ordered RbAuTe0.5Se0.5 (Amm2) by r2SCAN+rVV10 shifted to the HSE06 gap -> calculated absorption edge offset above Eg 0.56 eV, direct absorption onset at α = 10 μm⁻¹ 3.44 eV, linear absorption coefficient (direct transitions, 589 nm) 0.00 per μm, ideal solar cell efficiency η (thickness L = 0.5 μm, direct absorption) 3.8 %
FeNi2 (I4/mmm) by r2SCAN -> μ_0M_s 1.50 T, DOS spin polarization at EF -55 %; vs experiment: FeNi2 (alloy, Fm-3m): saturation moment per atom 1.444 μB (2 K, SQUID)
VWMo6 (Cmmm) by r2SCAN -> 11 component of the elastic stiffness tensor in Voigt notation 485 GPa, 12 component of the elastic stiffness tensor in Voigt notation 165 GPa, 13 component of the elastic stiffness tensor in Voigt notation 163 GPa, 22 component of the elastic stiffness tensor in Voigt notation 427 GPa, 23 component of the elastic stiffness tensor in Voigt notation 221 GPa, 33 component of the elastic stiffness tensor in Voigt notation 424 GPa
Ti4AlSi7 (I-4m2) by r2SCAN -> real part of the dielectric function at 633 nm 12, ε″(633 nm) 28
Rb2SrCl4 (Pbam) by HSE06 -> calculated smallest valence-to-conduction band separation at the same k-point 6.35 eV, bandgap calculated with spin–orbit coupling (SOC) 6.33 eV
MgGa2TeSe6 (C2/c) by r2SCAN+rVV10 -> mean atoms-in-molecules (AIM) basin volume for Mg 6.2 Å^3, mean atoms-in-molecules (AIM) basin volume for Ga 14.3 Å^3, mean atoms-in-molecules (AIM) basin volume for Te 24.4 Å^3, mean atoms-in-molecules (AIM) basin volume for Se 31.6 Å^3
MgCo6SbAs3 (P-6m2) by r2SCAN -> Vzz(Mg) -0.24 ×10²¹ V/m², asymmetry parameter of the electric field gradient at Mg 0.19, magnitude of the Mg quadrupole coupling constant 1.15 MHz, highest pure quadrupole resonance frequency of magnesium 0.344 MHz, Vzz(Sb) -3.37 ×10²¹ V/m², asymmetry parameter of the electric field gradient at Sb 0.03
Sr2Cu2GaAlO7 (Ima2) by r2SCAN+U -> calculated bandgap 1.9 eV
NiCu4 (I4/mmm) by r2SCAN -> distance between the nearest nickel and copper atoms 2.48 angstrom, shortest Cu–Cu distance 2.52 angstrom
Y3AlTiS7 (P63) by r2SCAN -> Vzz(Ti) -1.83 ×10²¹ V/m², asymmetry parameter of the electric field gradient at Ti 0.87, magnitude of the Ti quadrupole coupling constant 10.9 MHz, highest pure quadrupole resonance frequency of titanium 2.15 MHz
YAu2Zn5 (Immm) by r2SCAN -> DOS at the Fermi level (SOC included) 0.34 per eV per atom
Zr8C3ON3 (R-3m) by r2SCAN -> L* value 77, CIELAB red-green coordinate a* 1, CIE b* 23, chroma (C*ab) 23
CaIrO3-type MgGeO3 by r2SCAN -> magnitude of the Ge quadrupole coupling constant 8.16 MHz, highest pure quadrupole resonance frequency of germanium 1.34 MHz
RaLa2Br8 (C2/m) by HSE06 -> calculated bandgap 4.5 eV
LiNpSbS4 (Imma) by r2SCAN+rVV10 -> E(VB) − E(VB−1) in the spin channel of the valence-band maximum 0.31 eV
La4PNTe2 (P2/m) by r2SCAN+rVV10 -> 11 component of the elastic stiffness tensor in Voigt notation 124 GPa, 12 component of the elastic stiffness tensor in Voigt notation 43.6 GPa, 13 component of the elastic stiffness tensor in Voigt notation 56.3 GPa, 22 component of the elastic stiffness tensor in Voigt notation 120 GPa, 23 component of the elastic stiffness tensor in Voigt notation 56.0 GPa, 33 component of the elastic stiffness tensor in Voigt notation 124 GPa
Zr3IrGa3Ge2 (P-62m) by r2SCAN -> distance between the nearest iridium and gallium atoms 2.56 angstrom, distance between the nearest gallium and germanium atoms 2.61 angstrom, distance between the nearest zirconium and germanium atoms 2.83 angstrom
Ag3Zn7Ga (P3m1) by r2SCAN -> Ag 4d orbital occupancy per atom 9.8, DOS-weighted average of E − EF over occupied Ag 4d states -5.33 eV, Zn 3d orbital occupancy per atom 10, DOS-weighted average of E − EF over occupied Zn 3d states -7.88 eV, Ga 4s orbital occupancy per atom 1.6, DOS-weighted average of E − EF over occupied Ga 4s states -6.91 eV
K3Sm2SbTe6 (C2/m), 121Sb Mössbauer spectrum by r2SCAN+rVV10 -> Sb isomer shift relative to InSb -7.13 mm/s, Sb quadrupole coupling constant 1.43 mm/s, Vzz(Sb) -3.26 ×10²¹ V/m², asymmetry parameter of the electric field gradient at Sb 0.01
RbTlHg2Br6 (C2/c) by r2SCAN+rVV10 -> centroid of the occupied Hg 5d PDOS (E_VBM = 0) -5.64 eV, Br 4p orbital occupancy per atom 5.5, centroid of the occupied Br 4p PDOS (E_VBM = 0) -1.33 eV
Ti3NiAl3Si2 (P-62m) by r2SCAN -> real part of the dielectric function at 633 nm 6.0, ε″(633 nm) 18
ordered CoRh2Ga0.5Al0.5 (P4/mmm) by r2SCAN -> spectral reflectance R(λ) at 450 nm 56 %, spectral reflectance R(λ) at 550 nm 56 %, spectral reflectance R(λ) at 633 nm 57 %, spectral reflectance R(λ) at 650 nm 57 %
Ba2(HF2)(PF6)F2 (P-1) by r2SCAN -> a-axis hole mass mh,a 1.5 m₀
LuUCu4Si4 (P4/mmm) by r2SCAN -> average partial charge on lutetium by Bader partitioning 1.70 e, average partial charge on uranium by Bader partitioning 1.49 e, average partial charge on copper by Bader partitioning -0.31 e, average partial charge on silicon by Bader partitioning -0.49 e